According to HSE06, the (010) surface of InGa2PSb2 [Cm] (6.4 Å film) has a calculated smallest valence-to-conduction band gap at the same k-point of 1.207 eV.

According to HISS, a (100) slab of AgBS$_2$ (approximately 13 Å thick, indexed in the unit cell of the ordered structure) has a calculated smallest valence-to-conduction band gap at the same k-point of 2.792 eV.

At the HISS level, the (10-11) surface of Li2ZrF6 [P-31m] (12.6 Å film) shows a calculated smallest valence-to-conduction band gap at the same k-point of 9.810 eV.

According to HSE06, the (110) surface of Pb2CdSnTe4 [P4mm] (12.6 Å film) has a calculated smallest valence-to-conduction band gap at the same k-point of 0.990 eV.

According to HISS, a sheet of Ti2Sn3S4Se6 [Cm] (2 layers) has a calculated smallest valence-to-conduction band gap at the same k-point of 1.594 eV.

According to HSEsol, a (100) slab of tetragonal AgLiSO$_4$ [I$\bar{4}$] (12.7 Å thick layer) has a calculated smallest valence-to-conduction band gap at the same k-point of 4.631 eV.

According to HSE06, a (010) slab of monoclinic Na$_2$HOBr [P2$_1$/m] (3.7 Å thick layer) has a calculated smallest valence-to-conduction band gap at the same k-point of 4.985 eV.

At the HSEsol level, a (010) slab of monoclinic NbAlSc$_2$O$_7$ [Cm] (4.4 Å thick layer) shows a calculated smallest valence-to-conduction band gap at the same k-point of 5.143 eV.

At the HSE06 level, a (001) slab of orthorhombic LaO$_3$ [Cmcm] (8.3 Å thick layer) shows a calculated smallest valence-to-conduction band gap at the same k-point of 2.336 eV.

At the r2SCAN level, an ultrathin sheet of rhombohedral SiBiTe$_3$ [R$\bar{3}$] (3L) shows a calculated smallest valence-to-conduction band gap at the same k-point of 1.345 eV. When bulk SiBiTe3 (R-3) is measured, the band gap is 0.25 eV (infrared absorption edge).

At the PBEsol level, the (001) surface of CuP2 [P21/c] (13.7 Å film) (remark: doubtful: the gap is so narrow that the bands may be crossed or inverted) shows a calculated smallest valence-to-conduction band gap at the same k-point of 0.233 eV.

At the HSE06 level, a (001) slab of RhInO$_3$ perovskite (5.3 Å thick layer) shows a calculated smallest valence-to-conduction band gap at the same k-point of 2.160 eV.

At the r²SCAN+D3(BJ)-ATM level, a sheet of ZrP2O6F2 [P-3m1] (1 layer) shows a calculated smallest valence-to-conduction band gap at the same k-point of 4.891 eV.

At the HISS+SOC level, rhombohedral AuCa$_2$O$_2$Br [R$\bar{3}$m] shows a calculated smallest valence-to-conduction band gap at the same k-point of 4.062 eV.

At the r²SCAN+D3(BJ) level, a (10$\bar{1}$0) slab of α-uranium trioxide [P$\bar{3}$m1] (9.8 Å thick layer) shows a calculated smallest valence-to-conduction band gap at the same k-point of 1.921 eV. In the lab, bulk UO3 (P21) shows a band gap of 2.17 eV (experimental value quoted from Idriss).

At the r2SCAN level, a (110) slab of cubic IrPbNaH$_6$ [F$\bar{4}$3m] (5.2 Å thick layer) shows a calculated smallest valence-to-conduction band gap at the same k-point of 2.566 eV.